First-principles data

When ordered Bi2Te2.5S0.5 (Cm) is calculated with r²SCAN+rVV10, the volume is 34 Å³ per atom.

We ran vdW-DF3-opt2 on Zr2TaTe6 (C2/m) and found that its volume is 28 Å³ per atom.

We ran r²SCAN+rVV10 on Tl3IrCl6 (P2_1/c) and found that its volume is 27 Å³ per atom.

When Ti3NbAl2C2 (P3m1) is calculated with r2SCAN, the volume is 14 Å³ per atom.

When ScMgMo (P4/nmm) is calculated with r2SCAN, the volume is 20 Å³ per atom.

We ran r²SCAN+U on NiGeF6 (R-3) and found that its volume is 12 Å³ per atom.

We ran r²SCAN+U on Mg9V10O24 (P-1) and found that its volume is 11 Å³ per atom.

When Cs6RbS (C2/c) is calculated with r2SCAN, the volume is 96 Å³ per atom.

When TmCuTe2 (P3m1) is calculated with r2SCAN, the volume is 28 Å³ per atom.

When TiTaSe (P4/nmm) is calculated with optB86b-vdW, the volume is 18 Å³ per atom.

We ran r2SCAN on MgIn2N2 (R-3m) and found that its volume is 15 Å³ per atom.

We ran r2SCAN on Ti2GeO6 (P-31m) and found that its volume is 10 Å³ per atom.

When Ca3Ti2O7 (Cmc21) is calculated with r²SCANh, the volume is 12 Å³ per atom.

When Fe4Ni (Fmmm) is calculated with r2SCAN, the volume is 12 Å³ per atom.

When Td-molybdenum(IV) telluride (no spin) is calculated with r2SCAN, the volume is 28 Å³ per atom. Measurements on MoTe2 (P63/mmc) find a volume of 24.96 Å³/atom (diffraction).

We ran r2SCAN on Sr5Ge2N6 (C2/c) and found that its volume is 18 Å³ per atom.

We ran r2SCAN on huntite-type gadolinium gallium borate and found that its volume is 10 Å³ per atom.

We ran r²SCAN+rVV10 on Pd5Te (C2/m) and found that its volume is 16 Å³ per atom.

When MoNi8 (I4/mmm) is calculated with r²SCAN+rVV10, the volume is 11 Å³ per atom.

We ran HSE06 on Sr4Ta2O9 (P-3c1) and found that its volume is 15 Å³ per atom.

When Sc6Sb5Te (P4/mmm) is calculated with r2SCAN, the volume is 25 Å³ per atom.

When CeMgCu2 (P6_3/mmc) is calculated with r2SCAN, the volume is 20 Å³ per atom.

When Sc3Zn2Al (Cmmm) is calculated with r²SCAN+rVV10, the volume is 19 Å³ per atom.

We ran r²SCAN+rVV10 on Al8BC5 (Cm) and found that its volume is 12 Å³ per atom.

We ran HSE06+D3 on AgIn3Sb2Te2 (P-4m2) and found that its volume is 33 Å³ per atom.

When Hf2CN (R-3m) is calculated with r2SCAN, the volume is 12 Å³ per atom.

When PtAs (P6_3/mmc) is calculated with r2SCAN, the volume is 18 Å³ per atom.

We ran r²SCAN+rVV10 on HfZn3 (P6_3/mmc) and found that its volume is 15 Å³ per atom.

We ran r2SCAN on CuTaS3 (Pnma) and found that its volume is 20 Å³ per atom. In the lab, it shows a volume of 19.80 Å³/atom (diffraction).

When La3Ge2Cl (Immm) is calculated with r2SCAN, the volume is 30 Å³ per atom.

We ran r²SCAN+rVV10 on alpha-Mg3Bi2 (P-3m1) and found that its volume is 27 Å³ per atom.

We ran r²SCAN+rVV10 on Y4N3 (R-3m) and found that its volume is 17 Å³ per atom.